* Pt2SSe3 in Cm, #8: r2SCAN (remark: doubtful: it includes the strain energy of another functional's geometry) ΔE_f -0.4 eV atom⁻¹
* willemite-II Si3N4 in I-43d: PET-OMAD-S (machine-learned potential) bulk elastic modulus 250 GPa [lab value: Si3N4 (β, P63/m): bulk modulus 234 GPa (ceramic, hot-pressed, textured)]
* Zr7NbC4 in R3m, on the lattice of Ti7NbC4: rev-vdW-DF2 electronic density of states near the Fermi level (within about 0.4 eV) 0.505 states/eV per atom
* AlGaMgO4 in R3m, #160: PBEsol calculated E_g (direct) 2.928 eV
* In2Ga2PSb3 in Amm2, +1.6% biaxial strain in the (001) plane: PBE volume per atom 31 Å3/atom
* CuIn2Se3Br in P1, #1, -1% uniaxial strain along [100]: PBE lattice constant a 5.807 Å, lattice constant b 5.986 Å, cell parameter along the c axis 7.163 Å, volumetric mass density 4.933 g/cm3, average nearest-neighbor distance ⟨d_NN⟩ 2.499 Å, shortest Br–X distance (X in the first shell) 2.745 Å
* Cs2K4Mn2O5 in P4_2/mnm, #136: PBE+U total magnetic moment per atom 0.0 Bohr magnetons per atom
* NiZnSn2 in P-3m1, at 5 GPa: PET-OMat-S (machine-learned potential) volume per atom 19 Å3/atom
* Sr2HfSnO6 in C2/m, #12, +1% biaxial strain in the (001) plane: PBE calculated band gap 3.7 eV
* Na2AgBi3S6 in C2/m, #12, -1% biaxial strain in the (001) plane: PBE first-shell Na bond distance (max.) 2.999 Å, strain along the (001) plane normal 1.139 %
* InNbC2 in P6_3mc, #186: r2SCAN volume per atom 16 Å3/atom
* rutile GeO2 in P42/mnm, -1% biaxial strain in the (001) plane: PET-MAD-S 1.6 (machine-learned potential) volume per atom 9 Å3/atom [lab value: unstrained GeO2 (P42/mnm): volume 9.26 Å³/atom (diffraction)]
* ScFe3Mn3Sn6 in P6mm: SevenNet-0 (machine-learned potential) ΔE_f -0.1 eV atom⁻¹
* B4 zinc monoxide: MACE-MPA-0+D3(BJ) (machine-learned potential) (remark: without LO-TO splitting) highest phonon wavenumber at q = 0 (without LO–TO splitting) 521 cm^-1 [lab value: highest zone-centre phonon 552 cm⁻¹ (the silent B1 mode, at 10 K, by inelastic neutron scattering, on a single crystal)]
* CdZn2Te3 in P6_3mc, #186: PBEsol volumetric mass density 5.790 g/cm3, average nearest-neighbor distance ⟨d_NN⟩ 2.658 Å, lattice constant a 4.369 Å, cell parameter along the c axis 21.72 Å, average nearest-neighbor distance at the 4-coordinate Te site 2.691 Å
* Ge7Si5 in P3m1: PET-OMat-S (machine-learned potential) bulk elastic modulus 69 GPa